Within vdW-DF-cx, a Zn-on-Ag substitution ($\mathrm{Zn_{Ag}}$) in CaAg$_{2}$In$_{5}$ (No. 71) (1 of 6 replaced) is found to have a density of states within about 0.4 eV of the Fermi level of 0.326 states/eV per atom.
A (0001) slab of Fe$_{2}$O$_{3}$ (iron(III) oxide) (No. 167) (film thickness 6.6 Å) was studied in WC, where its density of states within about 0.2 eV of the Fermi level equals 0.809 states/eV per atom, its spin polarisation near the Fermi level equals -92.16 % and its largest spin moment on one atom equals 3.340 μB.
A Hg-on-Al substitution ($\mathrm{Hg_{Al}}$) in YCu$_{2}$Al$_{3}$ (No. 191) (1 of 18 replaced) was studied in GAM (remark: doubtful: it includes the strain energy of another functional's geometry), where its substitution energy equals 1.32 eV.
Within r²SCAN+D3(BJ)+SOC, a (100) slab of perovskite strontium hafnium sulfide (film thickness 14.1 Å) is found to have an ionization potential of 6.31 eV.
Within DSH, a Se-on-Te substitution ($\mathrm{Se_{Te}}$) (3-fold site) in BaScAuTe$_{3}$ (No. 63) (1 of 18 replaced) is found to have a calculated widest gap near the Fermi level of 1.279 eV and a calculated gap between filled and empty levels of 1.279 eV.
Within r2SCAN, a Zn-on-In substitution ($\mathrm{Zn_{In}}$) (site 2 of 2) in Au$_{15}$AgIn$_{4}$ (No. 123) (1 of 8 replaced) is found to have a density of states within about 0.4 eV of the Fermi level of 0.315 states/eV per atom.
Within LDA, Ba$_{4}$Mg$_{3}$ (No. 65) is found to have a density of states within about 0.4 eV of the Fermi level of 1.223 states/eV per atom.
Within r2SCAN, an Al-on-Si substitution ($\mathrm{Al_{Si}}$) in V$_{3}$Mo$_{3}$Si$_{2}$ (No. 155) (1 of 8 replaced) is found to have a substitution energy of 0.95 eV.
Within HSE06, a neutral H interstitial in Al5As3Se3 (Pm) (33-atom cell) is found to have a calculated widest gap near the Fermi level of 2.318 eV and a calculated gap between filled and empty levels of 0.000 eV.
A (010) slab of YRuSi (No. 62) (film thickness 4.3 Å) was studied in r2SCAN, where its work function equals 3.10 eV.
Within HSE06, a (001) slab of Ta$_{11}$Ru (No. 71) (film thickness 20.6 Å) (remark: doubtful: it includes the strain energy of another functional's geometry) is found to have a surface energy of 2.78 J/m2.
Pd$_{3}$Au$_{2}$AgSn$_{6}$ (No. 12) was studied in HSE06 (remark: doubtful: it includes the strain energy of another functional's geometry), where its formation energy equals -0.36 eV/atom.
A (010) slab of Ag$_{2}$Cu$_{2}$TeO$_{6}$ (thickness ≈ 9 Å, indices referred to the ordered cell, Zn substituted for the outermost Cu) was studied in BEEF-vdW, where its calculated band gap equals 0.46 eV.
A Si-on-As substitution ($\mathrm{Si_{As}}$) in TaAs (tantalum arsenide) (No. 109) (1 of 18 replaced) was studied in PBEsol (remark: doubtful), where its substitution energy equals 0.56 eV.
Sc$_{4}$Hf$_{4}$BiAs$_{3}$ (No. 107) was studied in PBEsol, where its calculated band gap equals 0.00 eV.
Within BEEF-vdW, a (001) slab of FeCo$_{4}$Ni$_{7}$ (No. 2) (film thickness 18.0 Å) (remark: doubtful: it includes the strain energy of another functional's geometry) is found to have a surface energy of 2.09 J/m2.
A Ta-on-Sn substitution ($\mathrm{Ta_{Sn}}$) in a sheet of SnTeS$_{4}$ (1 of 12 replaced) was studied in r2SCAN, where its electron affinity equals 5.28 eV.
Within N12, the (001) surface of LiBeN (P21/c) (11.8 Å film) is found to have a surface energy of 2.53 J/m2.
Within PBEsol, Na$_{3}$LiH$_{12}$Si$_{8}$O$_{24}$ (No. 1) (remark: doubtful: the cell isn't fully relaxed) is found to have a formation energy of -2.11 eV/atom.
Within PBEsol, O substituting for N in Ta4Al2CN (P-3m1) (1 in 4) (remark: doubtful) is found to have a substitution energy of -0.32 eV.
A Co-on-Cu substitution ($\mathrm{Co_{Cu}}$) in YNi$_{3}$Cu$_{2}$ (No. 191) (1 of 12 replaced) was studied in PET-OMat-S (machine-learned potential), where its substitution energy equals 0.23 eV.
Within r2SCAN, NbPd$_{2}$ (No. 139) is found to have a calculated band gap of 0.00 eV.
A (0001) slab of Ta$_{2}$Mo$_{5}$ (No. 166) (film thickness 12.8 Å) was studied in r2SCAN, where its density of states within about 0.2 eV of the Fermi level equals 0.560 states/eV per atom.
Within SevenNet-l3i5 (machine-learned potential), a neutral native Sr interstitial ($\mathrm{Sr_{i}}$) in SrCu$_{2}$GeS$_{4}$ (No. 154) (24-atom cell, μ$_{i}$ = μ$_{i}$(pure element)) is found to have a formation energy of -1.10 eV.
Within LDA, CrTe$_{2}$I (No. 12) is found to have a magnetic moment of 0.75 μB/atom.
Within sX-LDA, a sheet of Bi2Sb2STe5 (P2/m) (1 layer) is found to have a calculated band gap of 0.85 eV.
A (100) film of CoZnSn (about 10 Å thick (on the ordered crystal's own axes), with Cu for the outermost Co) was studied in r2SCAN, where its density of states within about 0.2 eV of the Fermi level equals 0.484 states/eV per atom.
Within evGW0@r²SCAN, rutile magnesium fluoride (No. 136) is found to have a calculated widest gap near the Fermi level of 12.20 eV and a calculated gap between filled and empty levels of 12.20 eV. When it is measured, the band gap is 12.4 eV (reflectance).
Al4Zr3O12 (R-3) was studied in SevenNet-l3i5 (machine-learned potential), where its shear modulus (Hill average) equals 97.97 GPa, its Young's modulus (Hill average) equals 253.7 GPa, its elastic constant C11 equals 349.3 GPa, its elastic constant C12 equals 165.8 GPa, its elastic constant C13 equals 134.3 GPa and its elastic constant C33 equals 299.1 GPa.
A (110) slab of Ru$_{4}$RhPt$_{3}$ (No. 99) (film thickness 9.5 Å) was studied in HISS, where its density of states within about 0.2 eV of the Fermi level equals 0.718 states/eV per atom.
Within PBEsol, CrRu5 (Cm) is found to have a volume of 13.0 Å³/atom.
The (10-10) surface of Ti4Ru (R-3m) (7.7 Å film) was studied in PBEsol, where its density of states within about 0.2 eV of the Fermi level equals 1.353 states/eV per atom.